## θ-Al2O3 (space group C2/m), Hf-vacancy pair (Hf_Al–V_O)
HSE06 results
remark: Hf_Al–v_O(+3) is lower with its parts further apart
transition level ε(+3/+1) measured from the VBM: 2.67 eV
transition level ε(+3/+1) measured down from the CBM: 3.90 eV

## IrPd2Zn3Ga3 (space group P-62m), 193Ir Mössbauer spectrum
r2SCAN results
quadrupole splitting (QS) at the Ir site: 1.55 mm/s
principal EFG component V_zz at the Ir site: 10.1 ×10²¹ V/m²
quadrupole asymmetry parameter for iridium: 0.00

## Re2SbO6 (space group C2/c), holes
HSE06 + SOC results
S (600 K, doping 1e+18 cm⁻³): -6 uV/K
S (600 K, doping 1e+19 cm⁻³): -6 uV/K
S (600 K, doping 1e+20 cm⁻³): -6 uV/K
S (600 K, doping 1e+21 cm⁻³): -8 uV/K

## α-O2Te, neutral vacancy on the Te sublattice (V_Te), Te-rich
r2SCAN results
formation energy: 5.36 eV

## Ge2LaMn3 (space group P6_3/mmc)
r²SCAN + SOC results
orbital moment μ_L of La for spins parallel to the c axis: -0.011 μB
La orbital magnetic moment (spin quantization axis along a): -0.004 μB

## Cu2SSe2Zr (space group C2/m)
GW (G0W0@r²SCAN) results
calculated direct band gap: 1.48 eV
calculated band gap with SOC: 1.23 eV
calculated min. direct gap (incl. SOC): 1.48 eV

## C2H7GdO8S (space group P-1)
r²SCAN + SOC results
Gd orbital moment for magnetization along [−0.18 1 0.10]: 0.014 μB
Gd orbital moment for magnetization along [0.66 0.60 1]: 0.014 μB

## Ge2N2O (space group Cmc2_1), Ge antisite on the N site (Ge_N), in equilibrium with the phases into which the crystal would decompose
r²SCAN with HSE06 band edges results
energy of defect formation with the Fermi level at the gap centre: 3.68 eV

## AgPd3O6 (space group Cmmm)
r2SCAN results
paramagnetic Curie temperature θ_p: 48 K

## Fe2Sb (space group P4/nmm)
r²SCAN + SOC results
magnetocrystalline anisotropy energy per unit volume: -1.93 MJ/m³
magnetic anisotropy ΔE: -0.29 meV per magnetic atom

## PtTi electrode on silica
r2SCAN results
remark: a learned potential made the glass
rigid work of separation: 1.926 J m⁻²

## half-Heusler HfNiSn (space group F-43m)
MS2 results
a-axis lattice constant: 6.037 Å
lab value: a = 6.08 Å (half-Heusler, synchrotron powder XRD)

## BaBi2Sr2 (space group P-3m1), free holes
HSE06 + SOC results
(S²σ/τ)_max at T = 300 K subject to abs(S) ≥ 100 μV/K: 4.9 ×10¹⁰ W/(m K² s)

## Pb2PdS5U (space group Cmc2_1)
r2SCAN results
formation energy E_f calculated with spin–orbit coupling (SOC): -0.867 eV atom⁻¹
D(E_F) with spin-orbit interaction: 0.21 per eV per atom

## Ba2GaS5Y (space group Cmc2_1)
r²SCAN+rVV10 and r²SCAN results
hole polaron effective mass: 2.1 mₑ

## CoNi6V2 (space group Fmmm)
r²SCAN + SOC results
Co orbital magnetic moment (spin quantization axis along b): 0.048 μB
Co orbital magnetic moment (spin quantization axis along a): 0.046 μB

## body-centered cubic Li
rev-vdW-DF2 results
bulk elastic modulus: 14 GPa
lab value: bulk modulus = 11.6 GPa (isothermal)

## Ag2HgS3SeSn (space group Cm)
GW (G0W0@HSE06) results
calculated VBM–CBM gap: 1.18 eV

## ilmenite-type MgO3Sn
r2SCAN results
hole polaron effective mass: 8.1 mₑ

## P-62m Pd2Ge(10-10) on P213 RuSi(100)
r²SCAN+rVV10 results
d_min (film–substrate): 2.37 Å
interface dipole: 0.18 eV

## RbHgZnF6 (space group C2/m)
r2SCAN results
absolute value of eQV_zz/h at the mercury nucleus: 80.8 MHz
highest NQR transition frequency for Hg: 45.9 MHz

## Sr-hardystonite (O7Si2Sr2Zn), free holes
HSE06 + SOC results
(S²σ/τ)_max at T = 300 K: 6.7 ×10¹⁰ W/(m K² s)
(S²σ/τ)_max at T = 600 K: 15 ×10¹⁰ W/(m K² s)
(S²σ/τ)_max at T = 900 K: 19 ×10¹⁰ W/(m K² s)

## Ni5Pt3 (space group Cmmm)
r²SCAN + SOC results
magnetocrystalline anisotropy energy per unit volume: 0.13 MJ/m³
magnetic anisotropy ΔE: 0.016 meV per magnetic atom

## YPd4Au2 (space group I4/mmm), 197Au Mössbauer spectrum
r2SCAN results
quadrupole splitting (QS) at the Au site: -0.78 mm/s
principal EFG component V_zz at the Au site: -7.37 ×10²¹ V/m²
quadrupole asymmetry parameter for gold: 0.00